Within DFT (PBE), α-NaCoO2 (remark: without LO-TO splitting) is found to have a highest zone-center phonon of 557 cm⁻¹. Experimentally, it has a highest zone-centre phonon of 586.4 cm⁻¹ (alpha, three-layer hexagonal cell, powder, 300 K, Raman).
δ-TiH2 ((110) in-plane biaxial strain of -2.25%, no out-of-plane cell relaxation) was studied in DFT (PBE) (remark: without LO-TO splitting), where its highest zone-center phonon equals 1367 cm⁻¹.
Within PET-OMAD-S (machine-learned potential), monoclinic Hf3WGe3Si5 (space group P2, no. 3) (remark: without LO-TO splitting) is found to have a highest zone-center phonon of 369 cm⁻¹.
Co3IrSi4 (space group R3) was studied in GFN1-xTB (tight binding) (remark: without LO-TO splitting), where its highest zone-center phonon equals 387 cm⁻¹.
A sheet of SnGeTe2 (+1% biaxial strain in its plane) was studied in PET-MAD-S 1.6 (machine-learned potential) (remark: doubtful: it relaxed to a cell whose proportions differ from the given one's by over 8%; without LO-TO splitting), where its highest zone-center phonon equals 186 cm⁻¹.
rhombohedral MgI2 (space group R-3m, no. 166) (+3% equibiaxial strain in (0001)) was studied in PBE+D3(BJ) (remark: without LO-TO splitting), where its highest zone-center phonon equals 247 cm⁻¹.
Within DFT-LDA, In2AlAs2Sb (space group Imm2) (-1% uniaxial strain along [001]) (remark: without LO-TO splitting) is found to have a highest zone-center phonon of 331 cm⁻¹.
orthorhombic TaMoCo2 (space group Cmmm, no. 65) (strained +3.6% in shear between [001] and [100]) was studied in PET-OMat-S (machine-learned potential) (remark: without LO-TO splitting), where its highest zone-center phonon equals 243 cm⁻¹.
monoclinic InSc5GaN7 (space group Cm, no. 8) was studied in PET-OMat-S+D3(BJ) (machine-learned potential) (remark: without LO-TO splitting), where its highest zone-center phonon equals 644 cm⁻¹.
tetragonal Zr2Rh (space group I4/mcm, no. 140) (-0.75% equibiaxial strain in (001)) was studied in r2SCAN meta-GGA (remark: without LO-TO splitting), where its highest zone-center phonon equals 202 cm⁻¹.
rhombohedral Al2PSb (space group R3m, no. 160) was studied in MACE-MPA-0 (machine-learned potential) (remark: without LO-TO splitting), where its highest zone-center phonon equals 408 cm⁻¹.
Within r2SCAN+D3(BJ), rock salt SnC (remark: without LO-TO splitting) is found to have a highest zone-center phonon of 286 cm⁻¹.
tetragonal PbTiO3 (ε_[001] = -1.6%, uniaxial) was studied in DFT (PBE) (remark: without LO-TO splitting), where its highest zone-center phonon equals 743 cm⁻¹. Experiment gives unstrained PbTiO3 (tetragonal, P4mm) a highest zone-centre phonon of 794 cm⁻¹ (single crystal, A1(LO3) mode, Raman).
Within DFT (PBEsol), rhombohedral CsLiTaNbO6 (space group R3m, no. 160) (remark: without LO-TO splitting) is found to have a highest zone-center phonon of 866 cm⁻¹.
Within PET-OMAD-S (machine-learned potential), B2 LiMg (at p = 6 GPa) (remark: without LO-TO splitting) is found to have a highest zone-center phonon of 390 cm⁻¹.
monoclinic HfWN (space group Cm, no. 8) was studied in PET-MAD-S 1.6 (machine-learned potential) (remark: without LO-TO splitting), where its highest zone-center phonon equals 650 cm⁻¹.
Within DFT (PBE), LiCaAgAl (space group F-43m) (at 7.5 GPa) (remark: without LO-TO splitting) is found to have a highest zone-center phonon of 359 cm⁻¹.
Within MACE-MPA-0 (machine-learned potential), monoclinic ZrTiGe4O12 (space group C2, no. 5) (remark: without LO-TO splitting) is found to have a highest zone-center phonon of 855 cm⁻¹.
Within DFT (PBE), GaSb (ε_[001] = -0.8%, uniaxial) (remark: without LO-TO splitting) is found to have a highest zone-center phonon of 216 cm⁻¹. When unstrained GaSb (zinc blende, F-43m) is measured, the highest zone-centre phonon is 225.6 cm⁻¹ (Raman scattering).
rhombohedral RbBe2BO3F2 (space group R32, no. 155) (cell parameters taken from CsBe2BO3F2) was studied in DFT (PBE) (remark: without LO-TO splitting), where its highest zone-center phonon equals 1249 cm⁻¹.
Within DFT (PBEsol), tetragonal AuLi2AsTe4 (space group P-42m, no. 111) (remark: without LO-TO splitting) is found to have a highest zone-center phonon of 362 cm⁻¹.
cubic CTiO4 (space group F-43m, no. 216) was studied in MACE-MPA-0 (machine-learned potential) (remark: without LO-TO splitting), where its highest zone-center phonon equals 1015 cm⁻¹.
Within MACE-MPA-0 (machine-learned potential), La2RuAlO6 (space group P4/mmm) (remark: without LO-TO splitting) is found to have a highest zone-center phonon of 735 cm⁻¹.
Within DFT (PBE), WZ AlAs (ε_[1-100] = -0.75%, uniaxial) (remark: without LO-TO splitting) is found to have a highest zone-center phonon of 351 cm⁻¹. Experiment gives unstrained AlAs (zinc blende, F-43m) a highest zone-centre phonon of 363 cm⁻¹ (Raman).